[GGA-PBEsol] CdTe: atomic volume = 33.9 A^3/atom; vs observed: volume 34.01 Å³/atom (diffraction)
[GGA-PBEsol] ZrPtGe2(010) (Pmn2_1, #31), t_film = 6.2 Å: mean nearest-neighbour (NN) spacing = 2.595 Å, separation of the film's two opposite outermost atomic planes = 4.648 Å, shortest interatomic distance = 2.515 Å